According to SCAN+rVV10, Mn$_{3}$Si$_{2}$ (space group #166) (remark: doubtful: it includes the strain energy of another functional's geometry) has a formation energy from the elements of -0.2 eV per atom.
At the MACE-MPA-0 (machine-learned potential) level, Ru4Au5 (space group I4/mmm) shows a formation energy from the elements of 0.3 eV per atom.
According to PBEsol, Hg$_{2}$ORb$_{4}$ (space group #12) has a formation energy from the elements of -0.5 eV per atom.
At the PBEsol level, AuPt$_{2}$Zn$_{3}$ (space group #123) shows a formation energy from the elements of -0.4 eV per atom.
At the PET-OMat-S (machine-learned potential) level, IrRhTaZn (space group #119) shows a formation energy from the elements of -0.6 eV per atom.
According to HSE06, Co$_{4}$Ti$_{5}$W (space group #123) (remark: doubtful: it includes the strain energy of another functional's geometry) has a formation energy from the elements of -0.1 eV per atom.
At the PBEsol level, CSi$_{2}$Ti$_{2}$V$_{2}$ (space group #8) shows a formation energy from the elements of -0.5 eV per atom.
According to HSE06, LaPdSi (space group #198) has a formation energy from the elements of -1.1 eV per atom.
According to BEEF-vdW, Cu$_{4}$Ni$_{5}$ (space group #139) (remark: doubtful: it includes the strain energy of another functional's geometry) has a formation energy from the elements of 0.1 eV per atom.
According to r2SCAN+rVV10, TiPtGe2 (space group Pmc21) (remark: doubtful: it includes the strain energy of another functional's geometry) has a formation energy from the elements of -0.5 eV per atom.
According to r2SCAN, SnS2 (space group Fd-3m) has a formation energy from the elements of -0.5 eV per atom. In experiments on SnS2 (P-3m1), the formation enthalpy is -150 kJ/mol (298 K, thermochemical tables).
According to TM, GeHf$_{2}$SiTi (space group #8) (remark: doubtful: it includes the strain energy of another functional's geometry) has a formation energy from the elements of -0.7 eV per atom.
At the HSE06 level, Ir$_{3}$Ti$_{4}$ (space group #148) (remark: doubtful: it includes the strain energy of another functional's geometry) shows a formation energy from the elements of -0.9 eV per atom.
According to PBEsol, Al$_{4}$Mo$_{2}$NbTi$_{3}$ (space group #1) has a formation energy from the elements of -0.3 eV per atom.
At the PBEsol level, Ti3CoSi2 (space group Pnnm) shows a formation energy from the elements of -0.8 eV per atom.
According to SevenNet-l3i5 (machine-learned potential), BaAl2Ti2O8 (space group P-3) has a formation energy from the elements of -3.1 eV per atom.
According to MS-PBEl, Ba$_{2}$BiH$_{2}$Mg$_{2}$Sb (space group #11) has a formation energy from the elements of -0.7 eV per atom.
At the PBEsol level, HfRu$_{6}$Zn (space group #187) shows a formation energy from the elements of 0.0 eV per atom.
At the r2SCAN level, Cd$_{6}$S$_{5}$Se (space group #21) shows a formation energy from the elements of -0.8 eV per atom.
According to LDA, Al$_{4}$NiPtRu$_{2}$ (space group #99) (remark: doubtful: it includes the strain energy of another functional's geometry) has a formation energy from the elements of -0.8 eV per atom.
At the rev-vdW-DF2 level, Co4Se4Br3Cl (space group P1) (remark: doubtful: it includes the strain energy of another functional's geometry) shows a formation energy from the elements of -0.5 eV per atom.
According to r2SCAN+SOC, silver gallium ditelluride (space group #160) has a formation energy from the elements of -0.2 eV per atom. Measurements on AgGaTe2 (I-42d) find a formation enthalpy of -140.2 kJ/mol.
According to LDA, Al$_{2}$GaN$_{2}$P (space group #8) (remark: doubtful: it includes the strain energy of another functional's geometry) has a formation energy from the elements of -0.8 eV per atom.
According to rVV10, CaLi$_{5}$SnZn$_{5}$ (space group #8) (remark: doubtful: it includes the strain energy of another functional's geometry) has a formation energy from the elements of -0.2 eV per atom.